First-principles data

cobalt silicide (Co<sub>3</sub>Si) (No. 139), (100) surface, 7.1 Å thick / HSE06 / theoretical band gap E<sub>g</sub> 0.00 eV; vs experimental value: bulk Co3Si (phase not stated): band gap 0 eV (metallic, no gap)
Ga<sub>2</sub>Al<sub>6</sub>P<sub>6</sub>BiSb (No. 8) / r2SCAN / theoretical band gap E<sub>g</sub> 0.00 eV
Hf-Pd compound HfPd<sub>3</sub>, (0001)-oriented film, ~12 Å thick, outermost Pd replaced by Pt / HSE06 / theoretical band gap E<sub>g</sub> 0.00 eV
CuCs<sub>2</sub>BrCl<sub>6</sub> (No. 139), (100) surface, 7.5 Å thick / HSE06 / theoretical band gap E<sub>g</sub> 1.77 eV
ordered CdS<sub>0.5</sub>Te<sub>0.5</sub> (No. 160), (11-20) surface, 8.7 Å thick / HSE06 / theoretical band gap E<sub>g</sub> 2.25 eV
ZrPd2In (P4/mmm), (110) surface, 7.2 Å film / LDA (VWN) / theoretical band gap E<sub>g</sub> 0.00 eV; vs experimental value: bulk ZrPd2In (Heusler, Fm-3m): band gap 0 eV (a metal, no gap)
Mg5Y (R32) / vdW-DF-C09 / theoretical band gap E<sub>g</sub> 0.00 eV
Au4GeBi2 (P21/m), (110) surface, 9.0 Å film / HSE06 / theoretical band gap E<sub>g</sub> 0.00 eV
Y-Rh-Pd-Ga compound YRh<sub>2</sub>PdGa<sub>4</sub> (No. 166), (11-20) surface, 10.5 Å thick / HSE12s / theoretical band gap E<sub>g</sub> 0.00 eV
AlSc<sub>3</sub>Cu<sub>4</sub>Sr<sub>4</sub>N<sub>4</sub> (No. 107) / BLYP / theoretical band gap E<sub>g</sub> 0.00 eV
Co (No. 191), (10-11) surface, 9.8 Å thick / HSE06 / theoretical band gap E<sub>g</sub> 0.00 eV; vs experimental value: bulk Co (P63/mmc): band gap 0 eV (a metal, no gap)
scandium osmium chloride (Sc<sub>4</sub>OsCl<sub>4</sub>) (No. 15), (001) surface, 12.1 Å thick / r2SCAN (remark: doubtful: the gap is so narrow that the bands may be crossed or inverted) / theoretical band gap E<sub>g</sub> 0.04 eV
lanthanum copper gallium germanide (LaCu<sub>2</sub>GaGe) (No. 129), (100) surface, 6.3 Å thick / r²SCAN+SOC / theoretical band gap E<sub>g</sub> 0.00 eV
ScIBr (P21/m), sheet, 1 layer / rVV10 / theoretical band gap E<sub>g</sub> 0.00 eV
Ca-Y-Ag compound Ca<sub>5</sub>YAg<sub>3</sub> (No. 38) / HSE06 / theoretical band gap E<sub>g</sub> 0.00 eV
GaIn<sub>2</sub>AlPAs<sub>3</sub> (No. 8) / PBEsol / theoretical band gap E<sub>g</sub> 0.29 eV
HgNaPS<sub>4</sub> (No. 82), (100) surface, 12.7 Å thick / PBEsol (remark: doubtful: the cells may differ in a second way, such as a distortion that only some of them made, so their differences needn't come from the stated change) / theoretical band gap E<sub>g</sub> 2.29 eV
gallium oxide (GaO) (No. 71) / HSE06 / theoretical band gap E<sub>g</sub> 3.02 eV
Nb-Cu compound Nb<sub>2</sub>Cu (No. 129), (100) surface, 8.1 Å thick / r2SCAN / theoretical band gap E<sub>g</sub> 0.00 eV
BSe (Fmm2), sheet, 4 layers / rVV10 / theoretical band gap E<sub>g</sub> 1.95 eV
Pd<sub>3</sub>NiTi<sub>2</sub>Si<sub>2</sub>Ge<sub>2</sub> (No. 5) / r2SCAN / theoretical band gap E<sub>g</sub> 0.00 eV
Sr3AgIn, (001) film, about 11 Å thick ({110} on the underlying tetragonal axes), with Sn for the outermost In / HISS / theoretical band gap E<sub>g</sub> 0.00 eV
Ta-Ir-Ni-Zn compound TaIrNiZn (No. 119), (100) surface, 5.8 Å thick / HSE06 / theoretical band gap E<sub>g</sub> 0.00 eV
Co-Ni compound Co<sub>5</sub>Ni<sub>2</sub> (No. 12) / r²SCAN+rVV10 / theoretical band gap E<sub>g</sub> 0.00 eV